crystal  symmetry  system  method  remark  result  experiment
tantalum manganese aluminum arsenide (TaMn₆Al₃As₃)  P6̄m2  -  TPSS  -  calculated band gap 0.00 eV  -
Sn₄GeSe₁₀  P3̄m1  -  MACE-MPA-0+D3(BJ) (machine-learned potential)  -  bulk modulus K 27 GPa  -
As₈S₉  R3̄m  -  DFT (PBE)  doubtful: it includes the strain energy of another functional's geometry  ΔH_f -0.15 eV per atom  -
HfWTi2Si4  Pm  +2% uniaxial strain along [010]  DFT (PBEsol)  -  unit cell dimension a 4.973 Å; unit cell dimension b 3.777 Å; unit cell dimension c 6.373 Å; ρ_calc 7.914 g/cc; average nearest-neighbor distance 2.497 Å; smallest first-neighbour distance of silicon 2.416 Å  -
WV6N7  R-3  -  PET-OMat-S (machine-learned potential)  -  ΔH_f -0.90 eV per atom  -
cubic cesium antimonide  Fm3̄m  -  DFT (PBEsol)  without LO-TO splitting  highest optical phonon frequency at Γ 73 cm-1  -
titanium ruthenium oxide (TiRuO₃)  R3c  -2% (0001) biaxial strain  MACE-MPA-0 (machine-learned potential)  -  atomic volume 10.3 A^3/atom  -
AgIn2Au  Cmmm  -  PET-OMat-S (machine-learned potential)  -  atomic volume 22.0 A^3/atom  -
intermetallic Cu₆ZnBi  Pmm2  -  DFT-LDA  -  electronic density of states near the Fermi level (within about 0.2 eV) 0.283 states/eV per atom  -
Zn₃Cd₃S₅Se  P3m1  -  GLLB-SC  -  reciprocal of the direction-averaged inverse hole effective mass 0.438 m_0  -
rubidium sodium bromide (Rb₃Na₂Br₅)  I4/mmm  at 8 GPa  DFT (PBE)  -  change in cell volume -26.48 %  -
perovskite calcium titanate  Pnma  -  revPBE  -  calculated band gap 2.39 eV  band gap = 3.24 eV (powder, diffuse reflectance)
intermetallic TiWAl₄  Amm2  -  EAM (force field)  without LO-TO splitting  highest optical phonon frequency at Γ 283 cm-1  -
2H-tungsten diselenide  -  +1.2% (0001) biaxial strain  PBE+D3(BJ)  -  unit cell dimension a 3.320 Å; unit cell dimension c 12.73 Å; ρ_calc 9.340 g/cc; average nearest-neighbor distance 2.543 Å; smallest first-neighbour distance of selenium 2.543 Å; longest center-to-vertex distance in the Se coordination polyhedron 2.543 Å  unstrained WSe2 (2H, P63/mmc): a = 3.282, c = 12.937 Å; unstrained WSe2 (hexagonal, P63/mmc): density = 9.2 g/cm³ (298 K)
hafnium vanadium sulfide (HfVS₄)  C2/m  (010)-layered antiferromagnetic order  PBE+D3(BJ)  -  magnetic moment per atom 0.00 μB/atom  -
InBNAs  P3m1  -  LDA+SOC  doubtful: the cell's symmetry or starting geometry may have kept it from a lower structure  electronic density of states near the Fermi level (within about 0.4 eV) 0.253 states/eV per atom  -
intermetallic MnFeNi  I4mm  -  r2SCAN meta-GGA  -  calculated band gap 0.00 eV  -
cadmium metastannate  Pnma  under uniaxial strain of +1.5% in the [010] direction  DFT (PBE)  -  conduction-band effective mass 0.14 m_0  -
kesterite-type CNTSe  -  +1% (110) biaxial strain  PET-OMat-S (machine-learned potential)  -  atomic volume 22.8 A^3/atom  -
L10 NiFe  P4/mmm  -  LAK  -  magnetic moment per atom 1.79 μB/atom  Fe0.5Ni0.5 (alloy, Fm-3m): saturation moment per atom = 1.69 μB (experimental value quoted from Swartzendruber et al.)
sodium scandium tetrafluoride  P6̄  -1% (112̄0) biaxial strain  rSCAN  -  calculated band gap 6.59 eV  -
tungsten molybdenum nitride (W₃Mo₅N₈)  Pmm2  Pmm2 atomic arrangement with 56% mixed pairs  PET-OMat-S (machine-learned potential)  -  lowest zone-center optical phonon frequency (negative if imaginary) 83.75 cm-1  -
platinum silicide  F4̄3m  -  MS2  doubtful: it includes the strain energy of another functional's geometry  relative energy vs. the Pnma polymorph 443.5 meV atom⁻¹  -
germanium  -  -  PBEsol+SOC  -  calculated band gap 0.00 eV  -